First-principles data

HSE06 hybrid DFT run on AgAuF2O4Sr4 (C2/m, No. 12) finished: calculated band gap = 3.98 eV
DFT (PBEsol) run on GeMn2Pd4Si (C2/m, No. 12), m/n superlattice, m = 2, n = 2 finished: density = 9.136 g/cm3, mean distance to the closest neighbouring atom = 2.502 Å, length of lattice vector a = 10.16 Å, cell parameter along the b axis = 3.177 Å, cell length c = 14.33 Å, cell angle beta (conventional cell) = 90.00 deg
RPA@r²SCAN run on Cr3Ge (P63/mmc, No. 194) finished: formation energy from the elements = 0.02 eV per atom
HSE06 hybrid DFT run on BaBiHZn (P3m1, No. 156) finished: calculated band gap = 0.98 eV
optB86b-vdW run on cobalt(II) selenide, 2D sheet (remark: doubtful: it includes the strain energy of another functional's geometry) finished: formation energy from the elements = -0.11 eV per atom
PET-OMat-S+D3(BJ) (machine-learned potential) run on Cd5SSeTe4Zn (P3m1, No. 156), m/n superlattice, m = 1, n = 1 finished: elastic stiffness c44 = 10.85 GPa, maximum zone-centre vibrational frequency of the computational cell = 270.8 cm⁻¹, VRH Poisson's ratio = 0.362, longitudinal sound velocity vl (polycrystalline) = 3.334 km s⁻¹, polycrystalline shear wave velocity = 1.550 km s⁻¹, Debye temperature from elastic constants = 165.6 K
MS-B86bl run on CoMoTa (Imma, No. 74), m/n superlattice, m = 1, n = 1 finished: density of states within about 0.4 eV of the Fermi energy = 1.091 states/eV per atom
MS1 run on AsPSbY3 (Pmmn, No. 59), m/n superlattice, m = 2, n = 2 finished: calculated band gap = 0.00 eV
DFT (PBEsol) run on Fe2Ge3Mn4Pb3 (Pmma, No. 51), m/n superlattice, m = 2, n = 2 finished: magnetization M = 0.94 μB per atom
r2SCAN meta-GGA run on MnRuAs4 (P2/m) finished: density of states within about 0.4 eV of the Fermi energy = 0.303 states/eV per atom, spin polarization P close to the Fermi level = -44.40 %, maximum local spin moment = 2.726 Bohr magnetons
RPA@r²SCAN run on B2 AlIr finished: formation energy from the elements = -0.98 eV per atom; vs experiment: formation enthalpy -0.961 eV per atom (give or take 0.018, by direct synthesis calorimetry)
PET-OMat-S (machine-learned potential) run on Ti4CrWAl2Ga2 (P2/m), 2 + 2 superlattice finished: Debye temperature from elastic constants = 399.6 K